In experiments on undoped SiC (6H, P63mc), the band gap is 3.0 eV (indirect). At the DFT (PBEsol) level, Bi substituting for Si (site 3 of 3) in 6H-SiC in P63mc (1 in 24) shows a calculated maximum gap around the Fermi energy of 1.771 eV and a calculated highest occupied to lowest unoccupied eigenvalue gap of 0.000 eV. According to DFT (PBE), Li2TaNbO6 in R-3 has a Debye temperature Θ_D from the average sound velocity of 609.6 K. According to DFT-LDA, TiGeSi in Fdd2 (remark: doubtful: it includes the strain energy of another functional's geometry) has a heat of formation of -0.58 eV atom⁻¹. In experiments on PbHfO3 (Pbam), the band gap is 3.4 eV (perovskite, optical measurement). At the DFT (PBE) level, PbHfO3 in Pbam shows a calculated maximum gap around the Fermi energy of 2.691 eV and a calculated highest occupied to lowest unoccupied eigenvalue gap of 2.691 eV. At the DFT (PBEsol) level, a (001) film of TiSi2 (about 7 Å thick, with Al for the outermost Si) shows a work function of 4.50 eV. At the DFT (PBEsol) level, I substituting for S in O3-type NaCrS2 in R-3m (1 in 14) shows a total magnetization of the cell of 22 Bohr magnetons and a maximum local spin moment of 2.809 Bohr magnetons. At the r2SCAN meta-GGA level, the (110) surface of B2 ScAl in Pm-3m (16.6 Å film) (remark: doubtful: it includes the strain energy of another functional's geometry) shows a surface energy σ of 1.37 J/m^2. Experiment gives LiMnAs (tetragonal, antiferromagnetic, P4/nmm) an ordered moment of 3.72 μB (for Mn, 1.6 K, neutron powder diffraction). At the DFT (PBEsol) level, LiMnAs in P4/nmm (remark: not the ground state) shows a DOS within ~0.4 eV of E_F of 0.623 states/eV per atom, a spin polarization around the Fermi energy of -26.38 % and a maximum local spin moment of 1.686 Bohr magnetons. At the rev-vdW-DF2 level, an atomically thin sheet of GeI2 in R-3m (3-layer stack) shows an EA of 3.97 eV. At the vdW-DF-cx level, Ge2TeSe in Pmc21 (remark: doubtful) shows a m_e* of 0.24 m0. According to r2SCAN meta-GGA, the Sn2SeTe (11-20) surface in R-3m (10.8-Å-thick slab) (remark: doubtful) has a work function of 4.37 eV. At the PBE+D3(BJ) level, an atomically thin sheet of ZrSnS4 in P2/m (2-layer stack) (remark: doubtful: the gap is so narrow that the bands may be inverted) shows a hole eff. mass (directional harmonic avg.) of 0.331 m0. At the r2SCAN meta-GGA level, an In dopant on a Si site in WSi2 in Immm (doped at 1 in 18, biaxially strained by -0.5% in the (100) plane) shows a DOS within ~0.4 eV of E_F of 0.152 states/eV per atom. According to PBE+D3(BJ), an atomically thin sheet of TiTaS2Te2 in C2/m (2-layer stack) has a work function of 4.68 eV. At the DFT (PBEsol) level, HfZrS2TeSe in C2 shows a volumetric mass density of 4.711 g/cm^3, an average nearest-neighbor distance of 2.469 Å, a unit cell dimension a of 8.318 Å, a unit cell dimension b of 10.67 Å, a c-axis lattice parameter of 8.585 Å and a lattice parameter β (conventional cell) of 90.23 deg. According to DFT (PBE), the HfZrN2 (1 1 0) surface in P4/mmm (9.1-Å-thick slab) has a work function of 2.23 eV. At the DFT (PBEsol) level, Pb2LaNbO6 in Pmm2 shows a unit cell dimension a of 3.958 Å, a unit cell dimension b of 7.954 Å, a c-axis lattice parameter of 5.468 Å, a volumetric mass density of 7.160 g/cm^3, an average nearest-neighbor distance of 2.077 Å and an average distance from O to the nearest atom of 2.030 Å. According to PBE+D3(BJ), a neutral B vacancy defect in zinc-blende BP in F-43m (supercell size: 54 atoms) (remark: doubtful) has a total magnetization of the cell of 0.000 Bohr magnetons and a maximum local spin moment of 0.000 Bohr magnetons. According to PET-OMat-S (machine-learned potential), the NbRu3Al2 (0 1 0) surface in Cmmm (19.1-Å-thick slab) has a surface energy σ of 2.09 J/m^2. According to PET-OMAD-S (machine-learned potential), Cs3KPd2Cl8 in Fmmm has an aggregate shear-wave velocity V_S of 1.476 km s⁻¹ and a Debye temperature Θ_D from the average sound velocity of 150.4 K. According to HSE06@PBE, the Ag2BrI (11-20) surface in R3m (6.7-Å-thick slab) has a calculated VBM–CBM gap of 2.99 eV. At the PET-OMat-S (machine-learned potential) level, a Ge dopant on an Al site (site 4 of 5) in In3Al5P8 in Cm (1/10 substitution) shows an energy of substitution of 1.51 eV. At the MS2 level, an atomically thin sheet of MoSSe in Imm2 (1L nanosheet) shows an ionisation energy of 5.70 eV. According to DFT (PBE), a neutral Nb vacancy defect (6-fold site) in Ta2Nb2C3 in R3m (supercell size: 28 atoms) has a DOS within ~0.4 eV of E_F of 0.408 states/eV per atom.